DFT results

We ran DFT-r2SCAN on the hafnium manganese silicide HfMnSi (space group Pnma) and found that its volumetric mass density is 9.27 g/cc, its signed distance to the hull of all other phases (positive above) is -89 meV atom⁻¹, its E_coh per atom is 5.50 eV per atom and its DOS(EF) is 0.24 per eV per atom.

When Zr3TlO (space group Cmcm) is calculated with DFT-r2SCAN, the calculated electronic band gap is 0.0 eV.

When the lanthanum nickel germanide LaNiGe2 (space group Cmcm) is calculated with DFT-r2SCAN, the bulk elastic modulus is 101 GPa.

When the beryllium phosphide BeP2 (space group C2/c) is calculated with an optimally tuned hybrid, the calculated electronic band gap is 1.7 eV.

We ran DFT-r2SCAN on the Li-Zr-Pd compound LiZrPd6 (space group Fm-3m) and found that its volumetric mass density is 9.98 g/cc, its signed distance to the hull of all other phases (positive above) is 53 meV atom⁻¹, its E_coh per atom is 4.50 eV per atom and its DOS(EF) is 0.94 per eV per atom.

We ran DFT-HSE06 on ZnC6O8N2·2H2O (space group C2/c) and found that its calculated electronic band gap is 3.1 eV.

When La4O4Se3 (space group Amm2) is calculated with DFT-r2SCAN, the magnetic moment per atom is 0.0 μB per atom.

When a (321) slab of bcc Nb is calculated with r2SCAN+rVV10, the work function is 4.2 eV. Measurements on Nb (bcc, Im-3m) find a work function of 4.3 eV.

We ran r2SCAN+rVV10 on the scandium indium telluride ScInTe3 (space group R-3m) and found that its magnetic moment per atom is 0.0 μB per atom.

We ran DFT-r2SCAN on the Fe-Ni-Ga compound Fe5NiGa6 (space group Cmmm) and found that its magnetic moment per atom is 0.2 μB per atom.

We ran DFT-r2SCAN on the dysprosium rhodium antimonide DyRhSb (space group Pnma) (remark: 4f moments left out) and found that its magnetic moment per atom is 0.0 μB per atom.

When a (11-1) slab of NiTeO4 (space group P21/c) is calculated with HSE06, as a correction to r2SCAN+U+rVV10, the HSE06 ionisation potential (IP) is 8.81 eV and the hybrid-functional (HSE06) electron affinity at the most stable facet is 6.12 eV.

We ran r2SCAN+rVV10 on SnZnCu2Te2Se2 (space group P1) (spin polarisation off) and found that its average volume per atom is 25 Å³ per atom.

We ran DFT-r2SCAN on the hafnium titanium aluminum nitride HfTi2AlN (space group Cmcm) and found that its ΔEf is -1.1 eV per atom.

When Cd8CrGe7P16 (space group I-4) is calculated with r2SCANh, the ΔEf is -0.2 eV per atom.

When CaF2 (space group Fm-3m) is calculated with DFT-r2SCAN, the average volume per atom is 13 Å³ per atom. Experiment gives CaF2 (Fm-3m) a volume of 13.58 Å³/atom (diffraction).